DFT results

1. tetragonal La1 Lu1 Sn6 (P4/mmm, no. 123): PBE+D3 volume 26.7 Å³ per atom
2. monoclinic Ge1 N2 O1 Si1 (Cc, no. 9): PET-MAD-S 1.6+D3(BJ) (machine-learned potential) volume 12.6 Å³ per atom
3. cubic Al2 As1 P1 (F-43m, no. 216): r2SCAN (remark: doubtful: it includes the strain energy of another functional's geometry) formation energy -0.69 eV per atom
4. orthorhombic Ba2 O9 Sr1 Zr3 (Pmm2, no. 25): SevenNet-l3i5 (machine-learned potential) shear modulus (Hill average) 79.25 GPa, Young's modulus (Hill average) 200.7 GPa, Poisson's ratio (Hill average) 0.266, longitudinal speed of sound in a polycrystal 6.625 km/s, transverse speed of sound in a polycrystal 3.739 km/s, elastic Debye temperature 499.5 K
5. tetragonal Na2 O12 Sr1 V4 (P4/nbm, no. 125), +1.5% uniaxial deformation along [110]: PBEsol volume 14.7 Å³ per atom [measured: unstrained Na2 O12 Sr1 V4 (P4/nbm): volume = 14.77 Å³/atom (diffraction)]
6. orthorhombic O4 Si1 Sn1 (Cmmm, no. 65), -0.5% equibiaxial strain in (001): PBE0@PBE calculated band gap 4.85 eV
7. ScGa2Al3N6 (C2/m): PBEsol transverse speed of sound in a polycrystal 5.627 km/s, elastic Debye temperature 885.0 K
8. monoclinic In2 N1 P1 (Cm, no. 8): PBEsol density 5.708 g/cm³, mean distance to the nearest neighbour 2.274 Å, lattice constant a 14.07 Å, lattice constant b 3.848 Å, lattice constant c 6.643 Å, β of the conventional cell 117.3 °
9. monoclinic C2 Nb2 Ta1 V1 (Cm, no. 8), uniaxial strain ∥ [100]: +3.6%, transverse dimensions constant: r2SCAN mean distance to the nearest neighbour 2.134 Å, shortest distance from Ta to its first shell of neighbours 2.165 Å, longest distance from Ta to its first shell of neighbours 2.183 Å
10. cubic europium telluride (EuTe) (Fm-3m, no. 225): PBEsol formation energy -1.70 eV per atom [measured: formation enthalpy = -389.9 kJ/mol (rock-salt, 298 K)]
11. defect chalcopyrite zinc indium telluride: PBE+D3(BJ) calculated band gap 1.04 eV [measured: band gap = 1.4 eV (roughly, a direct gap, at an unstated temperature, by optical absorption)]
12. RhPt (R-3m): r2SCAN lattice constant a 2.747 Å, lattice constant c 13.37 Å, density 16.99 g/cm³, mean distance to the nearest neighbour 2.735 Å
13. trigonal Al6 As2 P1 Sb3 (P3m1, no. 156), +2.25% (0001) biaxial strain, out-of-plane dimension fixed: PET-OMat-S (machine-learned potential) lowest optical phonon at the zone centre (negative if imaginary) 37.44 cm⁻¹
14. rock-salt scandium phosphide: PBE volume 18.8 Å³ per atom [measured: volume = 18.74 Å³/atom (diffraction)]
15. K2NiCl4 (P4/mmm): r2SCAN (remark: doubtful) mean electron effective mass 1.52 electron masses
16. B20 manganese monogermanide, -0.75% equibiaxial strain in (001): PBEsol net magnetic moment 0.91 μB per atom [measured: unstrained MnGe (cubic B20 (FeSi type), P213): saturation moment per atom = 1 μB (ceramic, high-field magnetisation)]